First-principles data

Compound; Space group; Case; Functional; Cell volume per atom [Å³ per atom]; expt.
GeSiC2; P-6m2; -; PET-OMat-S+D3(BJ) (machine-learned potential); 14.2; -
AlSb; F-43m; -; GGA-PBE; 30.5; volume = 28.86 Å³/atom (diffraction)
wurtzite CdS; -; at 1 gigapascals; PET-OMat-S (machine-learned potential); 25.7; CdS (P63mc) at ambient pressure: volume = 25.12 Å³/atom (diffraction)
K2ClF; P4/mmm; -; GGA-PBE; 27.3; -
Cu; -; -; r²SCAN; 11.4; volume = 11.79 Å³/atom (293 K, diffraction)
sodium hydride (NaH); Fm-3m; -; GGA-PBEsol; 13.7; volume = 14.53 Å³/atom (diffraction)
GaAlN2; R3m; -1.6% biaxial strain in the (0001) plane; rev-vdW-DF2; 10.8; -
tantalum niobium nitride (TaNbN); P3m1; -; GGA-PBEsol; 13.3; -